Simulation summary

Sc2NS (space group R3m) | DFT (PBEsol) | cell volume per atom 14.0 A^3/atom
rutile MgF2, relaxed from the Pnnm structure | DFT (PBEsol) | lowest Γ-point phonon frequency excluding acoustic modes (imaginary reported as negative) 83.31 cm-1 | orientation-averaged phonon thermal conductivity at room temperature 20.18 W/(m K) | κL perpendicular to c at room temperature 16.76 W/(m K) | c-axis component of the lattice thermal conductivity tensor at room temperature 27.02 W/(m K) | orientation-averaged phonon thermal conductivity at room temperature for isotopically pure material 20.46 W/(m K) [experiment: thermal conductivity 14.7 W/(m K) (ceramic, 300 K, hot pressed), thermal conductivity 21 W/(m K) (single crystal, in the basal plane), thermal conductivity 0.21 W/(cm K) (single crystal, along c, at 273 or 293 K)]
tetragonal PdPt5Cu2 (space group I4/mmm) | PET-OMat-S (machine-learned potential) | lowest Γ-point phonon frequency excluding acoustic modes (imaginary reported as negative) 61.75 cm-1
rhombohedral Ti4VMo3C4 (space group R3m) | BEEF-vdW | N(E) within ~0.4 eV of EF 0.853 states/eV per atom
monoclinic ordered Si0.5Ge0.125Sn0.375 (space group P2) | PET-MAD-S 1.6 (machine-learned potential) (remark: without LO-TO splitting) | ω_max(Γ) 423 cm-1
kawazulite (Bi2Te2Se), ε = +3% along [1-100], all other strain components zero | PBE0 | theoretical band-gap energy 1.13 eV [experiment: unstrained Bi2Te2Se (kawazulite, rhombohedral tetradymite-type, R-3m): band gap 0.3 eV (single crystal, 295 K, infrared reflectance with Kramers-Kronig analysis)]
NaYRuH6 (space group F-43m), -2.4% biaxial strain in the (111) plane, other dimensions held | hybrid DFT (HSE06) | theoretical smallest direct gap 4.068 eV
tetragonal ordered Mg0.5Zn0.5Te (space group I-42d), (110) biaxial strain, ε = -1% | hybrid DFT (HSE06) | lowest Γ-point phonon frequency excluding acoustic modes (imaginary reported as negative) 56.20 cm-1
trigonal Sb2GaN2As (space group P3m1) | DFT (LDA) | lowest Γ-point phonon frequency excluding acoustic modes (imaginary reported as negative) 69.25 cm-1
monoclinic MgSbS2I (space group C2/m) | PET-OMat-S (machine-learned potential) | G_Hill 18.84 GPa | polycrystalline Young's modulus (Hill) 45.88 GPa | maximum zone-centre phonon frequency ω_max of the modelled cell 324.9 cm-1 | isotropic Poisson ratio (VRH) 0.217 | polycrystalline longitudinal elastic wave velocity vl 3.485 km s⁻¹ | polycrystalline shear wave velocity 2.094 km s⁻¹
rhombohedral Ti2Nb3 (space group R-3m) | DFT (r2SCAN) | N(E) within ~0.2 eV of EF 1.431 states/eV per atom | Drude ħω_p (rms average over x, y and z) 4.838 eV | basal-plane Drude plasma energy ħω_p 4.995 eV | ħω_p,c 4.508 eV | mean ρ0 × λ over crystal directions 8.236 10⁻¹⁶ Ω m² | resistivity–mean free path product in the basal plane 7.693 10⁻¹⁶ Ω m²
orthorhombic K4Cu3Ag (space group Pmm2) | DFT (PBEsol) | E_form 0.35 eV atom⁻¹
cubic Ca2AuAs (space group Fm-3m) | r2SCAN+D3(BJ) | cell volume per atom 23.1 A^3/atom
K2BeO2 (space group I4/mmm) | HSEsol (remark: doubtful) | reciprocal of the direction-averaged inverse hole effective mass 2.380 mₑ
tetragonal MoAl4 (space group I4/m) | LAK | theoretical band-gap energy 0.00 eV
tetragonal V3Se2 (space group I4/mmm), in the V3Te2 lattice | HSE06+D3(BJ) (remark: without LO-TO splitting) | ω_max(Γ) 397 cm-1
CsTaOI3Br (space group P1) | DFT (PBEsol) | reciprocal of the direction-averaged inverse hole effective mass 0.758 mₑ
orthorhombic LiO2Cl (space group Cmcm), under 2 GPa | r2SCAN+D3(BJ) | theoretical band-gap energy 2.89 eV
LaRh2GeP (space group I4mm) | optB88-vdW | E_form -0.98 eV atom⁻¹
rhombohedral RbIrS2 (space group R3m) | TM | theoretical band-gap energy 1.30 eV
monoclinic Ba2Bi2O2S3 (space group C2/m) | DFT (PBEsol) | lowest Γ-point phonon frequency excluding acoustic modes (imaginary reported as negative) 49.27 cm-1 | average ε∞ 7.907 | zero-frequency electronic refractive index (directional average) 2.812
InAl4N2P3 (space group R3m) | HISS+SOC | theoretical smallest direct gap 1.118 eV | reciprocal of the direction-averaged inverse hole effective mass 0.386 mₑ
cubic ordered Si0.375Ge0.625 (space group P-43m) | DFT (PBEsol) | orientation-averaged phonon thermal conductivity at room temperature 59.04 W/(m K) | orientation-averaged phonon thermal conductivity at room temperature for isotopically pure material 67.99 W/(m K)
stannite-type Cu2ZnSnS4, uniaxially strained by +0.75% along [100] | N12 | energy relative to the unstrained structure 0.140 meV/atom | longitudinal stress in uniaxial tension (+) or compression (−) 0.410 GPa
CuAu2Zn (space group P4/mmm) | hybrid DFT (HSE06) | E_form -0.19 eV atom⁻¹
monoclinic HfZr2GeO8 (space group P2/m) | DFT (PBEsol) | E_form -3.06 eV atom⁻¹
orthorhombic Ti3In (space group Fmmm) | hybrid DFT (HSE06) | cell volume per atom 17.9 A^3/atom
tetragonal Sr2AlNbO6 (space group I4/m), uniaxially strained by -2.4% along [110] | DSH+SOC | theoretical band-gap energy 5.81 eV
AlGaB2Sb3As (space group Pm) | DFT (PBEsol) | cell volume per atom 21.6 A^3/atom
tetragonal V2Cu3 (space group I4/mmm) | DFT (r2SCAN) (remark: without LO-TO splitting) | ω_max(Γ) 272 cm-1
monoclinic Ba2CN2Br2 (space group C2/m), (001) biaxial strain, ε = -0.5% | DFT (r2SCAN) (remark: without LO-TO splitting) | ω_max(Γ) 2004 cm-1
monoclinic AlInGa2P3As (space group Cm) | DFT (PBEsol) | cell volume per atom 22.0 A^3/atom